DFT results

SbSe3Sm4 [I4/mmm, tetragonal], -3% (001) biaxial strain by DFT-PBEsol => unit cell dimension a 5.884 Å, cell length c 12.13 Å, density 7.594 g cm⁻³, average nearest-neighbor distance 2.943 Å, min. Se–1NN distance 2.942 Å, d_max from Se to its first coordination shell 3.032 Å
FLaSe [P63/mmc, hexagonal], +1% (0001) biaxial strain by DFT-PBEsol => unit cell dimension a 4.218 Å, cell length c 8.057 Å, density 6.338 g cm⁻³, average nearest-neighbor distance 2.677 Å, min. La–1NN distance 2.435 Å, d_max from La to its first coordination shell 2.435 Å [lab value: unstrained FLaSe (P63/mmc): a = 4.217, c = 8.188 Å]
CuO8P2Zn2 [P-1, triclinic], -2.4% (100) biaxial strain by DFT-HSE06 => unit cell dimension a 4.940 Å, lattice parameter b 5.110 Å, cell length c 6.370 Å, density 4.506 g cm⁻³, average nearest-neighbor distance 1.628 Å, min. O–1NN distance 1.511 Å
AlCa2Pt2 [Immm, orthorhombic], uniaxial strain ∥ [001]: -1.5% by DFT-r2SCAN => unit cell dimension a 4.148 Å, lattice parameter b 5.714 Å, cell length c 8.901 Å, density 7.828 g cm⁻³, average nearest-neighbor distance 2.739 Å, min. Al–1NN distance 2.527 Å
V8Ga4BC3 [R3m], +1.6% biaxial strain in the (0001) plane by DFT-r2SCAN => unit cell dimension a 5.915 Å, cell length c 19.25 Å, density 6.261 g cm⁻³, average nearest-neighbor distance 2.195 Å, min. Ga–1NN distance 2.689 Å, d_max from Ga to its first coordination shell 3.191 Å
La2LiMgRu2Si4 [C222, orthorhombic], +3% (001) biaxial strain by DFT-r2SCAN => unit cell dimension a 6.127 Å, lattice parameter b 10.73 Å, cell length c 5.813 Å, density 5.417 g cm⁻³, average nearest-neighbor distance 2.613 Å, min. Mg–1NN distance 2.560 Å
Co3Fe8Ni3Pt2 [Amm2, orthorhombic] by DFT-PBEsol => unit cell dimension a 2.590 Å, lattice parameter b 5.129 Å, cell length c 27.79 Å, density 10.70 g cm⁻³, average nearest-neighbor distance 2.489 Å
fluorite-type O2Pb by DFT-r2SCAN => unit cell dimension a 5.330 Å, density 10.49 g cm⁻³, average nearest-neighbor distance 2.308 Å, min. O–1NN distance 2.308 Å, d_max from O to its first coordination shell 2.308 Å [lab value: a = 5.349 Å (fluorite); O2Pb (P42/mnm): density = 9.3 g/cm³ (specific gravity)]
HfS3Se5Zr3 [Cm, monoclinic], under 4 GPa pressure by r2SCAN+D3(BJ) => unit cell dimension a 23.88 Å, lattice parameter b 3.670 Å, cell length c 6.337 Å, density 5.845 g cm⁻³, average nearest-neighbor distance 2.579 Å, min. Zr–1NN distance 2.535 Å
Cu4Hg5Mn [P4/mmm, tetragonal] by DFT-r2SCAN => unit cell dimension a 3.139 Å, cell length c 16.97 Å, density 13.03 g cm⁻³, average nearest-neighbor distance 2.781 Å, min. Hg–1NN distance 2.764 Å, d_max from Hg to its first coordination shell 3.700 Å
Rb2Se5Si2 [C2/c, monoclinic], -3.6% (001) biaxial strain by DFT-r2SCAN => unit cell dimension a 15.60 Å, lattice parameter b 15.49 Å, cell length c 9.674 Å, density 3.651 g cm⁻³, average nearest-neighbor distance 2.491 Å, min. Si–1NN distance 2.171 Å
Al5S4Si [I4/m, tetragonal] by DFT-PBEsol => unit cell dimension a 8.115 Å, cell length c 5.104 Å, density 2.877 g cm⁻³, average nearest-neighbor distance 2.504 Å, min. Al–1NN distance 2.496 Å, d_max from Al to its first coordination shell 2.694 Å
MgTe3Zn2 [Cc, monoclinic] by DFT-HSE06 => unit cell dimension a 7.651 Å, lattice parameter b 13.28 Å, cell length c 7.638 Å, density 4.878 g cm⁻³, average nearest-neighbor distance 2.681 Å, conventional-cell β 109.3 degrees
BaFe4O7Tm [P1, triclinic] by PBE+U => unit cell dimension a 6.295 Å, lattice parameter b 6.343 Å, cell length c 6.386 Å
Ge2Ni3Ti [P63/mmc, hexagonal] by DFT-r2SCAN => unit cell dimension a 4.005 Å, cell length c 10.86 Å, density 8.128 g cm⁻³, average nearest-neighbor distance 2.425 Å, min. Ti–1NN distance 2.655 Å, d_max from Ti to its first coordination shell 2.823 Å
CHf2N [C2/m, monoclinic], under 4.5 GPa pressure by DFT-r2SCAN => unit cell dimension a 10.67 Å, lattice parameter b 3.219 Å, cell length c 5.571 Å, density 13.50 g cm⁻³, average nearest-neighbor distance 2.260 Å, min. C–1NN distance 2.253 Å